Lu3ScC3 (Cc) | HSE06 | mean separation ⟨d⟩ between scandium and its 3 closest neighbors: 2.262 Å | mean separation ⟨d⟩ between lutetium and its 3 closest neighbors: 2.359 Å
HfZrN2O (I4mm) | HSE06 | computed widest band gap in the vicinity of the Fermi level: 2.838 eV | computed HOMO-LUMO energy gap ΔEHL: 2.838 eV
monoclinic Zr₇C₃N₄ (#8), neutral vacancy on the Zr sublattice (site 1 of 7), 42-atom host supercell | HSE06 | average DOS within approximately ±0.4 eV of the Fermi level: 0.203 states/eV per atom
Be2PN3 (Cmc21) | HSE06 | a-axis lattice constant: 8.408 Å | lattice parameter b: 4.860 Å | unit-cell parameter c: 4.550 Å [experiment: a = 8.461, b = 4.878, c = 4.569 Å (powder X-ray diffraction, on the paper's own axes)]
orthorhombic TaAsTe(001) slab (#71), film thickness 6.4 Å | MS0 (remark: doubtful) | average DOS within approximately ±0.2 eV of the Fermi level: 0.564 states/eV per atom
rhombohedral Ge₂SiN₄ (#160) | r²SCAN | a-axis lattice constant: 5.703 Å | unit-cell parameter c: 13.95 Å
hexagonal TaNiGa(101̄0) slab (#189), film thickness 21.7 Å | r²SCAN | average DOS within approximately ±0.2 eV of the Fermi level: 0.575 states/eV per atom
YSc2Cu (Cmcm), (110) surface, 8.5 Å film | HSE06 | average DOS within approximately ±0.2 eV of the Fermi level: 0.849 states/eV per atom
Si2GeSn (Fmm2), (100) surface, 12.1 Å film, hydrogen-capped | r2SCAN+rVV10 | VBM depth below vacuum: 4.58 eV
trigonal Co₆PdNi(112̄0) slab (#156), film thickness 5.0 Å | HSEsol | computed energy gap: 0.00 eV
trigonal LiNi₂Cu₉ (#164) | r2SCAN+rVV10 | E_form: 0.01 eV atom⁻¹
trigonal ordered Sn₀.₅Ge₀.₅S₀.₂₅Se₁.₇₅ (#156), neutral S antisite on the Se site (site 4 of 7), pure-element reservoirs, 36-atom supercell | LDA (remark: doubtful: it includes the strain energy of another functional's geometry) | energy of formation: -0.45 eV